DFT results

r²SCAN+D3 gives potassium ferrite (Pbca, No. 61) a volume of 15 Å³ per atom. Experimentally, it has a volume of 15.55 Å³/atom (diffraction).

B3LYP predicts that brunogeierite (iron orthogermanate) (at the r2SCAN+U geometry) has a calculated band gap of 2.5 eV. When it is measured, the optical gap is 2.3 eV (spinel, single crystal, approximate, optical absorption edge).

revPBE predicts that NaBaP3O9 (P2_12_12_1, No. 19) has a formation energy of -2.3 eV per atom.

BLYP predicts that intermetallic CeCoIn5 (P4/mmm, No. 123) has a lattice constant a of 4.760 Å and a lattice constant c of 7.762 Å. In experiments on it, a = 4.62, c = 7.56 Å (powder X-ray diffraction).

r2SCAN predicts that BaHo2ZnO5 (Pnma) (on the r2SCAN+D4 structure) has an electronic permittivity of 4.21.

PBE+D3 predicts that HoIr (Pm-3m) (remark: 4f moments left out) has a net magnetic moment of 0.0 μB per atom.

DD-r²SCANH with spin-orbit coupling predicts that m-hafnium oxide (at the r2SCAN geometry) has a calculated band gap of 6.5 eV. When it is measured, the band gap is 5.8 eV (monoclinic).

r2SCAN gives C15 GdAl2 an elastic constant C66 of 66.7 GPa.

PBE predicts that KEuGeS4 (P2_1, No. 4) has a spin moment of Eu of 6.38 μB.

PBE0 predicts that manganese tetraboride (P2_1/c, No. 14) has a formation energy of 0.0 eV per atom.

revPBE+D3 gives Co2SiO4 (Pnma) (remark: D3 may have made this false) a lattice constant a of 10.192 Å, a lattice constant b of 5.965 Å and a lattice constant c of 4.822 Å. In the lab, it shows a = 10.302, b = 6.003, c = 4.782 Å (diffraction, on the paper's own axes).

revPBE+D3 predicts that Tl2CeP2S7 (P2_1/c, No. 14) (remark: D3 may have made this false; it relaxed far from the starting structure) has a spin moment of Ce of 0.96 μB.

B3LYP predicts that wurtzite indium nitride (P6_3mc, No. 186) has an isotropic shear modulus of 62.4 GPa, an isotropic Young's modulus of 161 GPa, an isotropic Poisson's ratio of 0.293, an elastic constant C11 of 221 GPa, an elastic constant C12 of 95.5 GPa and an elastic constant C13 of 76.7 GPa. In experiments on it, the C12 is 104 GPa (wurtzite, 300 K). In experiments on InN (P63mc), the C11 is 225 GPa (film, grazing-incidence inelastic x-ray scattering) and the C13 is 108 GPa (film, grazing-incidence inelastic x-ray scattering).

BEEF-vdW gives ytterbium phosphate (I4_1/amd, No. 141) a formation energy of -2.7 eV per atom. Measurements on it find a formation enthalpy of -1937 kJ/mol (powder, 298 K, oxide-melt drop solution calorimetry).

r²SCAN+rVV10 gives B1 lead telluride an electronic permittivity of 23.2. When it is measured, the electronic permittivity is 32.6 (rock-salt).

vdW-DF3-opt2 predicts that tetragonal silver gallium sulfide (remark: without LO-TO splitting) has a highest zone-center phonon frequency of 345 cm⁻¹. In the lab, it shows a highest zone-centre phonon of 368.3 cm⁻¹ (E(TO) mode).

optB88-vdW gives cesium tin iodide (Pnma, No. 62) (remark: it relaxed far from the starting structure) a formation energy of -1.0 eV per atom.

HSEsol predicts that sulvanite-type copper niobium sulfide has a formation energy of -0.7 eV per atom.

optB86b-vdW predicts that zirconium silicate (I4_1/amd, No. 141) has a formation energy of -3.3 eV per atom. Experimentally, it has a formation enthalpy of -486 kcal/mol (zircon, 298 K).

HSE06 gives gadolinium cuprate (I4/mmm, No. 139) a volume of 13 Å³ per atom. Experiment gives it a volume of 12.85 Å³/atom (diffraction).

BLYP gives chalcopyrite lithium indium telluride a lattice constant a of 6.654 Å and a lattice constant c of 13.094 Å. When LiInTe2 (I-42d) is measured, a = 6.398, c = 12.46 Å.

r²SCAN+rVV10 predicts that potassium magnesium carbonate (R-3m, No. 166) has a cohesive energy of 5.40 eV per atom.

rev-vdW-DF2 predicts that tetragonal zinc fluoride has a formation energy of -2.4 eV per atom. In the lab, it shows a formation enthalpy of -764.4 kJ/mol, or -2.641 eV/atom (298 K, fluorine bomb calorimetry).

r²SCAN+rVV10, corrected for spin-orbit coupling gives Ba2YInTe5 (Cmc21) a formation energy of -1.6 eV per atom.

vdW-DF-cx gives chromite (FeCr2O4) an isotropic shear modulus of 57.8 GPa, an isotropic Young's modulus of 157 GPa, an isotropic Poisson's ratio of 0.362, an elastic constant C11 of 250 GPa, an elastic constant C12 of 161 GPa and an elastic constant C13 of 161 GPa. In the lab, it shows a shear modulus of 104.9 GPa (chromite, spinel, single crystal, 298 K), a C11 of 322 GPa (chromite, spinel, single crystal, 298 K) and a C12 of 143.7 GPa (chromite, single crystal, 298 K).

r²SCAN+U gives ferrous sulfate (Pnma, No. 62) a calculated least direct gap of 3.53 eV.

OFR2 gives D024 TiNi3 an isotropic shear modulus of 109 GPa, an isotropic Young's modulus of 281 GPa, an isotropic Poisson's ratio of 0.284, an elastic constant C11 of 376 GPa, an elastic constant C12 of 151 GPa and an elastic constant C13 of 124 GPa.

PBE0 gives spinel Yb2CdS4 (remark: in its own antiferromagnetic order) a net magnetic moment of 0.0 μB per atom.

revPBE+D3 predicts that half-Heusler HfCoSb has a formation energy of -0.8 eV per atom.

r²SCAN0 gives cubic Laves phase NbCo2 a spin moment of Nb of 0.03 μB and a spin moment of Co of 2.08 μB.

revPBE+D3 predicts that Heusler Ni2TiSn has a formation energy of -0.5 eV per atom. Experiment gives it a formation enthalpy of -187 kJ/mol (298 K, direct reaction calorimetry).

r²SCAN+D4 gives Eu3Fe5O12 (Ia-3d) a bulk modulus of 155 GPa. In the lab, it shows a bulk modulus of 155 GPa (garnet, single crystal, 298 K, from single-crystal stiffnesses).